Simulation summary

Calculations on a two-dimensional structure of tungsten disulphide (both in-plane lattice constants changed by +3%) with DFT (PBE) yield a computed smallest valence-to-conduction band gap at the same k-point of 1.462 eV.

With DFT-LDA, we obtain for InGaScAlO₆ in Cm (uniaxial ε_[010] = +3%, ε_⊥ = 0) a computed smallest valence-to-conduction band gap at the same k-point of 2.273 eV.

Calculations on a two-dimensional structure of MoW₃S₂Se₆ (both in-plane lattice constants changed by -1.5%) with HSE06@PBE yield a computed smallest valence-to-conduction band gap at the same k-point of 2.076 eV.

Calculations on Na₆SbBi in P-6m2 (+0.5% [1-100] uniaxial strain) with HSE06 hybrid DFT yield a computed smallest valence-to-conduction band gap at the same k-point of 0.460 eV.

With HSE06@PBE, we obtain for Li₂NbBiO₆ in R3 (uniaxial ε_[0001] = +2%, ε_⊥ = 0) a computed smallest valence-to-conduction band gap at the same k-point of 3.100 eV.

With rev-vdW-DF2, we obtain for lead zirconium oxide in P4mm ((001)-plane biaxial strain: +1%) a computed smallest valence-to-conduction band gap at the same k-point of 2.560 eV.

With GW (G₀W₀@PBE), we obtain for GaY₂N₃ in P3m1 a computed smallest valence-to-conduction band gap at the same k-point of 1.955 eV.

Calculations on HfZrTi₂S₈ in Cmm2 with LDA+U yield a computed smallest valence-to-conduction band gap at the same k-point of 0.172 eV.

As measured, ZnS (F-43m) has a band gap of 3.67 eV (zinc-blende, 298 K, direct, optical absorption). Calculations on zinc-blende ZnS with DFT (PBEsol) yield a computed smallest valence-to-conduction band gap at the same k-point of 2.072 eV.

With DFT (PBEsol), we obtain for Pb4SeTe3 in C2/m a computed smallest valence-to-conduction band gap at the same k-point of 0.483 eV.

Calculations on Zn2SSe in P3m1 (+2% biaxial strain in the (0001) plane) with HSE06 hybrid DFT yield a computed smallest valence-to-conduction band gap at the same k-point of 2.391 eV.

Calculations on CdHfMoO6 in P312 with PBE0@PBE yield a computed smallest valence-to-conduction band gap at the same k-point of 4.806 eV.

With DFT-LDA, we obtain for SnPtS3Se in P3m1 (-0.8% biaxial strain in the (0001) plane) a computed smallest valence-to-conduction band gap at the same k-point of 1.202 eV.

Calculations on ordered Sn₀.₅Ge₀.₅O₂ in F-43m with HSE06@PBE yield a computed smallest valence-to-conduction band gap at the same k-point of 3.674 eV.

Calculations on a sheet of HgI2 (on the lattice of CdI2) with HSE06 hybrid DFT yield a computed smallest valence-to-conduction band gap at the same k-point of 2.400 eV.

With DFT (PBEsol), we obtain for Ga2BAl3N6 in P31m (+2% biaxial strain in the (0001) plane, other dimensions held) a computed smallest valence-to-conduction band gap at the same k-point of 2.961 eV.

With HSE06 hybrid DFT, we obtain for CdI2-type MgI2 in P-3m1 (+2% biaxial strain in the (0001) plane) a computed smallest valence-to-conduction band gap at the same k-point of 4.463 eV.

With GW (G₀W₀@PBE), we obtain for Ge₃TiO₈ in P2/m a computed smallest valence-to-conduction band gap at the same k-point of 3.202 eV.

With rev-vdW-DF2, we obtain for CdGeO₂ in P4mm (pressurized to 1 GPa) (remark: doubtful: it relaxed to a cell whose proportions differ from the given one's by over 8%) a computed smallest valence-to-conduction band gap at the same k-point of 1.537 eV.

Calculations on BaSrZr₂O₆ in R3m with DFT (PBE) yield a computed smallest valence-to-conduction band gap at the same k-point of 3.293 eV.

With HSE06@PBE, we obtain for Hg₂Zn₆S₇Se in P3m1 ((11-20)-plane biaxial strain: +2%) a computed smallest valence-to-conduction band gap at the same k-point of 1.482 eV.

In experiments on BaSrTi2O6 (alloy, Pm-3m), the smallest direct gap is 3.96 eV (film, optical transmittance). Calculations on BST 50/50 in Fm-3m with HSE03 yield a computed smallest valence-to-conduction band gap at the same k-point of 2.902 eV.

With r2SCANh, we obtain for Na3PaF8 in I4/mmm (+2.4% uniaxial strain along [001]) a computed smallest valence-to-conduction band gap at the same k-point of 6.044 eV.

With HSE06 hybrid DFT, we obtain for O2-LiCoO2 in P63mc (-1.5% biaxial strain in the (0001) plane) a computed smallest valence-to-conduction band gap at the same k-point of 4.258 eV.

In the lab, unstrained SiC (cubic, F-43m) shows a smallest direct gap of 6.0 eV (300 K). Calculations on 15R-carborundum (+2.4% biaxial (0001) strain at constant perpendicular cell length) with GFN1-xTB (tight binding) yield a computed smallest valence-to-conduction band gap at the same k-point of 3.107 eV.

Experimentally, TeO2 (P43212) has a smallest direct gap of 3.79 eV (alpha-TeO2 (paratellurite), powder, diffuse reflectance spectroscopy). Calculations on TeO2 in P43212 with DFT (PBE) yield a computed smallest valence-to-conduction band gap at the same k-point of 2.873 eV.

With SCAN, we obtain for Zr₃SiO₈ in P2/m a computed smallest valence-to-conduction band gap at the same k-point of 3.195 eV.

Calculations on Sc₅InN₆ in P2/m (+2% [010] uniaxial strain) with r2SCAN meta-GGA yield a computed smallest valence-to-conduction band gap at the same k-point of 0.860 eV.

With r2SCAN meta-GGA, we obtain for ordered AlP₀.₇₅As₀.₂₅ in Amm2 ((001)-plane biaxial strain: -2.4%) a computed smallest valence-to-conduction band gap at the same k-point of 1.780 eV.

With DFT (PBE), we obtain for Y₂CdSe₄ in P3m1 a computed smallest valence-to-conduction band gap at the same k-point of 0.584 eV.

Calculations on Ge₂SnSiO₈ in Immm ((010)-plane biaxial strain: -2.4%) with SCAN yield a computed smallest valence-to-conduction band gap at the same k-point of 3.085 eV.

Calculations on CeOTe in F-43m with HSE06 hybrid DFT yield a computed smallest valence-to-conduction band gap at the same k-point of 1.699 eV.